Computed values

Formula	Space group	Theory	Volume [Å³ per atom]	observed
defect chalcopyrite CdGa2Se4	-	LDA	24.6	volume = 25.28 Å³/atom (diffraction)
Na2CdF2Cl2	P4/mmm	rev-vdW-DF2	24.1	-